DFT results

InCoW$_{2}$ [No. 139]
functional: r2SCAN
ΔE$_{f}$: 0.09 eV/atom

Sn$_{2}$IrNa [No. 63]
functional: rev-vdW-DF2
ΔE$_{f}$: -0.25 eV/atom

Y$_{2}$CI$_{2}$ [No. 165]
functional: r2SCAN+rVV10
ΔE$_{f}$: -1.20 eV/atom

CuSCN [P63mc]
functional: r2SCAN
ΔE$_{f}$: 0.14 eV/atom

Pt4Bi3Sb5 [R3]
functional: PBEsol
ΔE$_{f}$: -0.39 eV/atom

PdPt2Cu3Ag12Au18 [P-3m1]
functional: r2SCAN
ΔE$_{f}$: -0.02 eV/atom

Zn$_{9}$CuNi$_{12}$RbSb$_{2}$ [No. 129]
functional: r2SCAN
ΔE$_{f}$: -0.21 eV/atom

ZnTi2O2(AsO4)2 [P21/c]
functional: r2SCAN+rVV10
ΔE$_{f}$: -2.21 eV/atom

Ti2NiAg2 [I4/mmm]
functional: r2SCAN
ΔE$_{f}$: -0.11 eV/atom

delafossite silver indium oxide [No. 166]
functional: r2SCAN
ΔE$_{f}$: -1.24 eV/atom

Zn$_{2}$Co$_{21}$Mn$_{15}$ [No. 2]
functional: r2SCAN
ΔE$_{f}$: -0.10 eV/atom

Cd$_{2}$ZrSc$_{2}$B$_{4}$ [No. 164]
functional: r2SCAN
ΔE$_{f}$: -0.71 eV/atom

Au$_{2}$MgP$_{2}$S$_{6}$ [No. 12]
functional: r2SCANh
ΔE$_{f}$: -0.48 eV/atom

Cu$_{2}$La$_{2}$Ge$_{3}$ [No. 63]
functional: r2SCAN
ΔE$_{f}$: -0.68 eV/atom

Ca$_{4}$Sb$_{6}$O$_{19}$ [No. 197]
functional: r2SCAN
ΔE$_{f}$: -2.11 eV/atom

Fe$_{3}$VB$_{4}$ [No. 11]
functional: r2SCAN
ΔE$_{f}$: -0.40 eV/atom

W$_{7}$OsSb$_{16}$O$_{48}$ [No. 1]
functional: r2SCANh
ΔE$_{f}$: -1.72 eV/atom

Pt$_{12}$Ni$_{12}$B [No. 69]
functional: r2SCAN
ΔE$_{f}$: -0.12 eV/atom

NaY15In15AsO48 [P1]
functional: HSE06
ΔE$_{f}$: -2.54 eV/atom

IrCo$_{32}$B$_{31}$ [No. 8]
functional: r2SCAN
ΔE$_{f}$: -0.19 eV/atom

AlGaPtPd [No. 4]
functional: r2SCAN
ΔE$_{f}$: -0.87 eV/atom

FePt [I41/amd]
functional: r2SCAN
ΔE$_{f}$: -0.28 eV/atom
observed: FePt (P4/mmm): formation enthalpy -0.2384 eV/atom (high-temperature direct synthesis calorimetry)

Fe4BP2 [I4/mcm]
functional: r2SCAN
ΔE$_{f}$: -0.21 eV/atom

Mo$_{6}$Ti$_{30}$Na$_{2}$CsN$_{39}$ [No. 147]
functional: r2SCAN
ΔE$_{f}$: -1.59 eV/atom